* ThPtAl (Pnma): r2SCAN meta-GGA formation energy -1.1 eV per atom
* MnO (F-43m): r2SCAN+U, averaged at 300 K mean hole mass 4.09 mₑ
* ZrFe4As2 (P42/mnm): a learned potential, Reuss's bound at 300 K, on a structure that the potential relaxed and DFT didn't Reuss bulk modulus at 300 K by a learned potential 133.2 GPa
* Cs₃TlMo₂O₈ (No. 164): HSE06 hybrid DFT theoretical band gap 5.7 eV
* K₂PdP₂ (No. 63): r2SCAN meta-GGA volume 25 Å³ per atom [measured: volume 26.05 Å³/atom (diffraction)]
* neptunium tetrafluoride (No. 97): HSE06 hybrid DFT theoretical least direct gap 3.90 eV, density 7.47 g/cm³ [measured: NpF4 (monoclinic, ZrF4 type, C2/c): density 6.8 g/cm³]
* Sr2H3Cl (P-3m1): r2SCANh formation energy -1.2 eV per atom
* Y₃Th₂P₄ (No. 164): r2SCAN+rVV10 formation energy -1.6 eV per atom
* U₃SiB₄ (No. 47): r2SCAN meta-GGA formation energy -0.5 eV per atom
* MnTcO₃ (No. 161): PBE+U formation energy -1.8 eV per atom
* CaRh₂Si₂ (No. 139): r2SCAN meta-GGA density 6.04 g/cm³, energy above competing phases -115 meV/atom, cohesive energy 5.51 eV/atom, states at Fermi level 0.28 per eV per atom
* TlMgBr₃ (No. 194): r2SCAN meta-GGA formation energy -1.4 eV per atom